First-principles data

r²SCAN predicts that tetragonal FePd4 (I4/m) has a magnetic moment per atom of 0.92 μB/atom.

r²SCAN gives orthorhombic Ca2Pd2Au (Immm) a calculated VBM–CBM gap of 0.00 eV.

r²SCAN gives tetragonal Mg2RuO4 (P4122) an energy offset ΔE to the next same-spin valence band of 0.00 eV.

r²SCAN+rVV10 predicts that monoclinic LiTl3In2I6 (C2/m) has a Li–I nearest-neighbor distance of 3.03 Å, an In–I nearest-neighbor distance of 3.39 Å and a Tl–I nearest-neighbor distance of 3.40 Å.

r²SCAN+U+rVV10 predicts that tetragonal Fr2NiCl5 (P4/mmm) has an energy offset ΔE to the next same-spin valence band of 0.00 eV.

HSE06 gives trigonal AcAlIO6 (P312) a magnitude of the largest O magnetic moment within atomic spheres of 0.13 μB and a magnitude of the largest I magnetic moment within atomic spheres of 0.11 μB.

r²SCAN+U predicts that cubic Ba2GdFeO6 (Fm-3m) has an energy offset ΔE to the next same-spin valence band of 0.00 eV.

HSE06 predicts that rhombohedral Cs3Ag3As2 (R-3m) has a calculated minimum direct energy gap of 2.11 eV and a calculated E_g^SOC of 1.95 eV.

r²SCAN gives orthorhombic YOF (Pnma) a calculated minimum direct energy gap of 5.62 eV. Measurements on YOF (R-3m) find a band gap of 7.2 eV (powder).

r²SCAN+rVV10 gives orthorhombic Rb3TlTe4 (Immm) an average net Bader charge per Rb atom of 0.79 e, an average net Bader charge per Tl atom of 0.35 e and an average net Bader charge per Te atom of -0.68 e.

HSE06 gives Ba3Fe2InO8 (P-3m1) a magnitude of the largest Fe magnetic moment within atomic spheres of 3.44 μB and a magnitude of the largest O magnetic moment within atomic spheres of 0.12 μB.

GW (G0W0 from r²SCAN) gives trigonal BiScTeO6 (P-31c) a calculated VBM–CBM gap of 4.05 eV.

r²SCAN gives cubic NbNiCuIn (F-43m) an optical reflectivity R at 450 nm of 48 %, an optical reflectivity R at 550 nm of 52 %, an optical reflectivity R at 633 nm of 49 % and an optical reflectivity R at 650 nm of 48 %.

HSE06 gives SnIr2Se5 (P2/m) a calculated VBM–CBM gap of 1.12 eV.

r²SCAN+U predicts that monoclinic Na3Co2MnO6 (C2/m) has a magnetic moment per atom of 0.00 μB/atom.

r²SCAN predicts that monoclinic Na3Ti2VSe6 (C2/m) has an opposite-spin valence band edge below the VBM of 0.80 eV and an opposite-spin conduction band edge above the CBM of 0.20 eV.

r²SCAN gives monoclinic Ag2CoV2S6 (C2/m) an E_above_hull of 45 meV/atom, an energy of cohesion of 4.11 eV/atom and a density of 4.44 g/cc.

r²SCAN predicts that Zr5Ge4 (P63/mcm) has a shear modulus of 85.6 GPa, a Young modulus of 210 GPa, a Poisson's ratio of 0.23, a density of 7.22 g/cc, a B of 129 GPa and an A_U of 0.01.

r²SCAN predicts that CaAg3Ga2 (P6/mmm) has a ρλ along the worst axis of 17.0 ×10⁻¹⁶ Ω m².

r²SCAN gives orthorhombic MoFe14Ge (Cmmm) a Mo magnetic moment of -0.59 μB and a Ge magnetic moment of -0.08 μB.

HSE06 predicts that trigonal W2MoSe4S2 (P3m1) has a calculated VBM–CBM gap of 1.13 eV.

r²SCAN predicts that cubic VCrCoGa (F-43m) has a Cr–Ga nearest-neighbor distance of 2.52 Å, a V–Co nearest-neighbor distance of 2.52 Å and a V–Cr nearest-neighbor distance of 2.52 Å.

r²SCAN predicts that Pb2P2O7 (P-1) has an electron effective mass m_e* (20° off the b-axis) of 0.63 mₑ, an effective electron mass at 32° to the a direction of 1.2 mₑ and an electron mass 10° off the [10−1] direction of 1.7 mₑ.

r²SCAN gives tetragonal Zr4NiSi (P4/mcc) an average net Bader charge per Zr atom of 0.79 e, an average net Bader charge per Ni atom of -1.52 e and an average net Bader charge per Si atom of -1.64 e.